SrZr₂Pt₂ (space group #139); vdW-DF-C09; calculated band gap: 0.00 eV
Ga₂Al₂BAs₅ (space group #160); r2SCAN50; calculated band gap: 3.08 eV
Al₅PAsSb₃ (space group #44), at 1 GPa; OFR2; calculated band gap: 1.08 eV
Cs₂KInCl₆ (space group #148); BLYP; calculated band gap: 3.11 eV
LuO (lutetium monoxide) (space group #194), same cell size and shape as ScO; HSE06; calculated band gap: 0.00 eV
Y₂LuF₃Br₆ (space group #12); HSE06+D3(BJ); calculated band gap: 4.78 eV
ZrPtPb (space group #216); PBE0; calculated band gap: 1.72 eV
Co₃PtSi₄ (space group #146); HSE06; calculated band gap: 0.00 eV
Mo₃RuCN₃ (space group #6); r2SCAN+SOC; calculated band gap: 0.00 eV
SrTiF₆ (strontium hexafluorotitanate) (space group #166); LDA; calculated band gap: 4.38 eV
Ba₄SiGe (space group #166); LAK; calculated band gap: 0.37 eV
HfZrGe2O8 (space group Cm), at 10 GPa; r2SCANh+SOC; calculated band gap: 5.66 eV
Au₂InGaS₄ (space group #82); SCAN0; calculated band gap: 1.41 eV
V₄NiPd (space group #65), (001) plane strained biaxially by +1.5%; r2SCAN+rVV10; calculated band gap: 0.00 eV
In₄GaAsSb₄ (space group #160), at 3 GPa; HISS (remark: doubtful); calculated band gap: 0.39 eV
AlPS4 (space group I-4), -3% biaxial strain in the (001) plane; r2SCAN+D4; calculated band gap: 2.63 eV
CoRu₇ (space group #225); HISS; calculated band gap: 0.00 eV
In₄BiSb₃ (space group #107), at 2 GPa; sX-LDA; calculated band gap: 0.00 eV
InSBr (indium sulfide bromide) (space group #12); HSE06+D3; calculated band gap: 3.04 eV
PbGe₂Te₃ (space group #8), (001) plane strained biaxially by -1%; LDA (remark: doubtful: the k-points may have missed a band edge, or a crossing of bands); calculated band gap: 0.60 eV
Au₂InGaO₄ (space group #187); HSE06; calculated band gap: 0.87 eV
HgZn₂S₃ (space group #44); PBEsol; calculated band gap: 0.90 eV
LiO₂ (lithium superoxide) (space group #14); r2SCAN; calculated band gap: 0.51 eV
CuTl3P2Te2 (space group P-4m2); SCAN+rVV10; calculated band gap: 0.00 eV
CdC₂N₂Se₂ (space group #15); evGW0@r2SCAN; calculated band gap: 4.44 eV
MgZn3O4 (space group R3m); HSE06; calculated band gap: 2.81 eV [experiment: MgZn3O4 (alloy, P63mc): band gap = 3.83 eV (film, optical absorption)]
Pd₃Cd (space group #221); HISS; calculated band gap: 0.00 eV
MnGaSi (space group #139), under biaxial strain of +2% in the (001) plane, other dimensions fixed; r2SCAN; calculated band gap: 0.00 eV
BaPbO₃ (barium plumbate) (space group #140), same cell size and shape as BaZrO₃; HSE06; calculated band gap: 0.51 eV
Na2AcLuTe4 (space group P2/m); MN15; calculated band gap: 3.22 eV
Nb₃Ge (niobium-germanium) (space group #221); HSE06; calculated band gap: 0.00 eV [experiment: Nb3Ge (phase not stated): band gap = 0 eV (a metal, no gap)]
K₂Ca₂BiAs (space group #99), (001) plane strained biaxially by +1.5%; DD-r2SCANH; calculated band gap: 2.20 eV